Computed values

Calculations on ordered AlP0.5As0.25Sb0.25 [Cm, #8] (+3% axial strain in the [010] direction) with PBE+D3 yield a mh* (harmonic average over directions) of 0.241 m_0.
With SevenNet-l3i5 (machine-learned potential), we obtain for Sn2CdZnO4 [P4/mmm] a compression modulus of 130 GPa.
Calculations on Ag5InAsO6 [P312] with SevenNet-0 (machine-learned potential) yield a heat of formation of -0.67 eV atom⁻¹.
Calculations on Pt3Zr2S2Se8 [P-3m1, #164] (+2.4% axial strain in the [11-20] direction) with optB88-vdW yield a calculated band-gap energy of 0.00 eV.
With PBE+U, we obtain for CoZn3YO6 [R3m, #160] a volume of 12.5 Å³/atom.
Calculations on CrHfAs4 [Cm, #8] with GGA-PBEsol yield an avg. NN distance at the Cr site (11 neighbors) of 2.735 Å.
With SevenNet-l3i5 (machine-learned potential), we obtain for Sn2NTe [Pmm2, #25] (remark: without LO-TO splitting) a highest phonon wavenumber at q = 0 (without LO–TO splitting) of 258 1/cm.
Calculations on calcite-type VBO3 (non-spin-polarized) with r²SCAN (remark: doubtful: it includes the strain energy of another functional's geometry) yield a ΔE with respect to the FM-initialized state of 1395 meV per V atom.
With GW (G0W0 from PBE), we obtain for NaBrF [I4/mmm, #139] (at 1.5 GPa) a calculated min. direct gap of 3.676 eV.
Calculations on brannerite-type V2ZnO6 (-3.6% axial strain in the [010] direction) with r²SCAN yield a unit cell dimension a of 9.443 Å, a lattice constant b of 3.371 Å, a c-axis lattice parameter of 6.781 Å, a density ρ of 4.349 g/cc, a mean nearest-neighbor separation of 1.739 Å and a shortest bond length from V to its first coordination sphere of 1.668 Å. When V2ZnO6 (monoclinic ambient phase, C2/m) is measured, a = 9.265, b = 3.524, c = 6.589 Å (300 K, powder XRD, on the paper's own axes). When unstrained V2ZnO6 (C2) is measured, the density is 4.38 g/cm³ (single crystal, X-ray density).
Calculations on B2 MnZn [Pm-3m] with PET-OMat-S (machine-learned potential) yield a compression modulus of 85 GPa.
With LDA, we obtain for rhombohedral graphite (C) (input structure: variant 2 in space group R-3m) a total energy with respect to the P63/mmc structure of 0.13 meV per atom.
With SCAN, we obtain for SiC [R-3m, #166] a calculated band-gap energy of 0.59 eV. In experiments on SiC (6H, P63mc), the band gap is 3.02 eV (298 K).
Calculations on InGa2BN4 [P3m1] (at 4 GPa) with r²SCAN yield a mh* (harmonic average over directions) of 0.520 m_0.
With GFN1-xTB (tight binding), we obtain for β-Si3N4 a calculated band-gap energy of 4.86 eV. Experiment gives Si3N4 (amorphous) a band gap of 5.0 eV (stoichiometric).
Calculations on CdSnO2 [P4mm] with PBE+D3(BJ) (remark: doubtful) yield a volume of 17.0 Å³/atom.
Calculations on GeSi5 [I-4m2, #119] (-2.25% equibiaxial strain in (001)) with r²SCAN yield a volume of 19.9 Å³/atom.
With MACE-MPA-0 (machine-learned potential), we obtain for Al3As2Sb [I-4m2] a heat of formation of -0.35 eV atom⁻¹.
With GGA-PBE, we obtain for Sn3SiGe2O12 [P2, #3] a calculated band-gap energy of 2.31 eV.
Calculations on CdSe [F-43m, #216] (lattice parameters set to CdS values) with GGA-PBEsol yield a ν_VRH of 0.457. When unstrained CdSe (P63mc) is measured, the Poisson's ratio is 0.37.
With LDA, we obtain for NbTiN2 [P2/m, #10] a density ρ of 7.196 g/cc, a mean nearest-neighbor separation of 2.108 Å, a unit cell dimension a of 5.263 Å, a lattice constant b of 3.007 Å, a c-axis lattice parameter of 7.384 Å and a lattice parameter β (conventional cell) of 90.50 degrees.
Calculations on C3Sn [P-4m2, #115] with PET-MAD-S 1.6 (machine-learned potential) yield a volume of 10.2 Å³/atom.
With SevenNet-0 (machine-learned potential), we obtain for Co2IrTa [P4/mmm, #123] a volume of 13.1 Å³/atom.
With rev-vdW-DF2, we obtain for Pd2BaSb2 [P4/mmm, #123] a lowest q = 0 optical phonon frequency ν_opt (minus sign if imaginary) of 25.13 1/cm.